Computed values

DFT (PBEsol) run on cubic Hf1 O6 Sr2 Ti1 (Fm-3m) (remark: doubtful: the cells may differ in a second way, such as a distortion that only some of them made, so their differences needn't come from the stated change) finished: ρ = 6.471 g/cm^3, avg. NN distance rNN = 2.133 Å
PBE+D3(BJ) run on ZnSnO2 (Imma) finished: ρ = 5.337 g/cm^3, avg. NN distance rNN = 2.076 Å, unit-cell parameter a = 5.509 Å, lattice parameter b = 5.585 Å, lattice parameter c = 8.742 Å, average Zn-site bond length (4 nearest neighbors) = 2.022 Å
DFT (PBEsol) run on MnRhNiSi (F-43m) finished: ρ = 8.368 g/cm^3, avg. NN distance rNN = 2.507 Å, unit-cell parameter a = 5.791 Å, average Si-site bond length (8 nearest neighbors) = 2.507 Å
DFT (PBEsol) run on cubic Bi1 Mn1 O6 Sr2 (Fm-3m) finished: ρ = 6.777 g/cm^3, avg. NN distance rNN = 2.113 Å, unit-cell parameter a = 8.065 Å, average Mn-site bond length (6 nearest neighbors) = 1.898 Å
DFT (PBEsol) run on hexagonal N2 W1 Zr1 (P-6m2) finished: ρ = 10.01 g/cm^3, avg. NN distance rNN = 2.104 Å, unit-cell parameter a = 3.644 Å, lattice parameter c = 4.372 Å, average Zr-site bond length (4 nearest neighbors) = 2.124 Å
DFT (r2SCAN) run on tetragonal thallium indium telluride (I4/mcm) finished: ρ = 6.994 g/cm^3, avg. NN distance rNN = 3.034 Å, unit-cell parameter a = 8.657 Å, lattice parameter c = 7.279 Å, average Te-site bond length (2 nearest neighbors) = 2.832 Å; vs experimental value: a = 8.48, c = 7.189 Å (tetragonal TlSe-type (B37), powder, X-ray diffraction)
DFT (PBEsol) run on cubic BaMoO3, biaxial ε∥ = +1%, (110) plane finished: ρ = 7.159 g/cm^3, avg. NN distance rNN = 2.171 Å, shortest bond length from Mo to its first coordination sphere = 2.007 Å, d_max from Mo to its first coordination shell = 2.026 Å, εzz (z normal to the (110) plane) = -0.898 %; vs experimental value: unstrained BaMoO3 (cubic perovskite, Pm-3m): density 7.08 g/cm³ (theoretical density)
DFT (PBEsol) run on tetragonal potassium antimony hexafluoride (P42/mcm) finished: ρ = 3.378 g/cm^3, avg. NN distance rNN = 1.995 Å, unit-cell parameter a = 5.246 Å, lattice parameter c = 9.818 Å, average Sb-site bond length (6 nearest neighbors) = 1.908 Å; vs experimental value: a = 5.16, c = 10.07 Å (single crystal, single-crystal X-ray diffraction); KSbF6 (cubic, Ia-3): density 3.457 g/cm³
DFT (PBE) run on rhombohedral Al1 Nb1 (R-3m) finished: ρ = 5.728 g/cm^3, avg. NN distance rNN = 2.892 Å, unit-cell parameter a = 2.923 Å, lattice parameter c = 14.09 Å, average Nb-site bond length (12 nearest neighbors) = 2.908 Å
rev-vdW-DF2 run on monoclinic B2 N1 Sb1 (C2/m) finished: ρ = 5.061 g/cm^3, avg. NN distance rNN = 1.701 Å, unit-cell parameter a = 14.17 Å, lattice parameter b = 2.746 Å, lattice parameter c = 5.672 Å, conventional unit-cell parameter β = 110.6 deg
DFT (PBEsol) run on BC8 elemental tin, -1% axial strain in the [001] direction finished: ρ = 6.303 g/cm^3, avg. NN distance rNN = 2.847 Å, shortest bond length from Sn to its first coordination sphere = 2.847 Å, d_max from Sn to its first coordination shell = 2.851 Å, mean strain normal to the load axis = 0.310 %; vs experimental value: unstrained Sn (I41/amd): density 7304 kg/m³, or 7.304 g/cm³ (293 K)
DFT (PBEsol) run on tetragonal Ru1 W1 (P4/mmm) finished: ρ = 16.27 g/cm^3, avg. NN distance rNN = 2.730 Å, unit-cell parameter a = 2.761 Å, lattice parameter c = 3.816 Å, average W-site bond length (14 nearest neighbors) = 2.894 Å
rev-vdW-DF2 run on trigonal Ga2 Ge2 Te5 (P-3m1) finished: ρ = 6.280 g/cm^3, avg. NN distance rNN = 2.843 Å, unit-cell parameter a = 4.131 Å, lattice parameter c = 16.51 Å, average Ga-site bond length (6 nearest neighbors) = 2.919 Å
DFT (PBE) run on cubic SrHfO3 (Pm-3m), +1.6% uniaxial strain along [110] finished: ρ = 7.303 g/cm^3, avg. NN distance rNN = 2.239 Å, shortest bond length from O to its first coordination sphere = 2.065 Å, d_max from O to its first coordination shell = 2.080 Å, mean strain normal to the load axis = -0.412 %; vs experimental value: unstrained SrHfO3 (orthorhombic perovskite, Pnma): density 7.6 g/cm³
DFT (PBE) run on cubic Ge1 Hg1 Sc1 (F-43m) finished: ρ = 7.551 g/cm^3, avg. NN distance rNN = 2.832 Å, unit-cell parameter a = 6.541 Å, average Hg-site bond length (8 nearest neighbors) = 2.832 Å
DFT (r2SCAN) run on cubic Hf1 O6 Pb2 Zr1 (Fm-3m) finished: ρ = 9.090 g/cm^3, avg. NN distance rNN = 2.240 Å, unit-cell parameter a = 8.291 Å, average Hf-site bond length (6 nearest neighbors) = 2.066 Å